Benchmark for spodiosite-type Ca2(AsO4)Cl

Density: calculated: DFT (r2SCAN) 3.42 g/cm³ | expt.: 3.41 g/cm³ (spodiosite type, orthorhombic, X-ray); 3.42 g/cm³ (spodiosite type, orthorhombic, directly measured density)
Volume: calculated: DFT (r2SCAN) 15.43 Å³/atom | expt.: 15.52 Å³/atom (diffraction)